Within GGA-PBEsol, BaHf$_{2}$O$_{6}$Sr (#44) ([100], [010] shear strain component = +3.38%) is found to have a mean electron effective mass of 0.57 m_e. antifluorite Li2S (Fm-3m) (+2% biaxial strain in the (001) plane, other dimensions held) was studied in GW (G₀W₀@PBE), where its calculated band gap equals 4.93 eV. AlInPSb (#160) (biaxial ε$_{∥}$ = +4.5%, (0001) plane) was studied in LDA, where its energy relative to the unstrained cell equals 35.88 meV/atom and its mean in-plane stress, positive in tension equals 4.561 GPa. ReSSe (#160) was studied in PBE+D3(BJ), where its density equals 9.243 g/cm³, its mean distance to the nearest neighbour equals 2.435 Å, its lattice constant a equals 3.130 Å, its lattice constant c equals 18.88 Å and its mean distance from the Re site to its 6 nearest neighbours equals 2.471 Å. 10H-SZn (#186) was studied in GGA-PBE, where its volume equals 20.2 Å³/atom. Experimentally, it has a volume of 19.76 Å³/atom (10-layer polytype, diffraction). Within GGA-PBE, a sheet of WVS2Se2 is found to have a formation energy of -0.73 eV/atom. CN$_{2}$Ti$_{2}$V (#12) (biaxial ε$_{∥}$ = -1%, (100) plane) was studied in LDA, where its volume equals 8.9 Å³/atom. Sc2TiO5 (Cmc21) was studied in GGA-PBEsol, where its lattice constant a equals 3.833 Å, its lattice constant b equals 10.11 Å, its lattice constant c equals 10.19 Å, its density equals 3.665 g/cm³ and its mean distance to the nearest neighbour equals 1.956 Å.